Simulation summary

1. Cu₂BeSiTeSe₃ (#8): DFT (PBEsol) calculated VBM–CBM gap 0.33 eV
2. ZnCd4S4Se (P1), -1.5% uniaxial strain along [010], other dimensions held: DFT (PBEsol) calculated VBM–CBM gap 1.03 eV
3. indium tin sulfide (In₂SnS) (#31): HSE06 hybrid DFT calculated VBM–CBM gap 0.00 eV
4. C₁₂H₄Sb₂Se₂ (#2): HSE06+D3(BJ) calculated VBM–CBM gap 0.00 eV
5. RhPd₃ intermetallic (#12): HSE12s calculated VBM–CBM gap 0.00 eV
6. CrRu₈ intermetallic (#139): HSE06 hybrid DFT calculated VBM–CBM gap 0.00 eV
7. bismuth selenide (Bi₂Se₃) (#166), under an applied pressure of 2 GPa: DFT-LDA calculated VBM–CBM gap 0.00 eV [expt.: Bi2Se3 (tetradymite, R-3m) at ambient pressure: band gap = 0.27 eV (298 K)]
8. CH₃N₃O₂S (#2): rVV10 calculated VBM–CBM gap 3.80 eV
9. ordered K₀.₅Na₀.₅TaO₃ (#38), under an applied pressure of 7.5 GPa: HSE06@PBE calculated VBM–CBM gap 4.09 eV
10. LiSbSe₂ (#166): revPBE0 calculated VBM–CBM gap 1.85 eV
11. TaYCdSrO₆ (#216): DFT (PBEsol) calculated VBM–CBM gap 1.97 eV
12. 1T-WSe2 (P-3m1): HSE06+D3(BJ) calculated VBM–CBM gap 0.00 eV [expt.: WSe2 (2H, P63/mmc): band gap = 1.2 eV]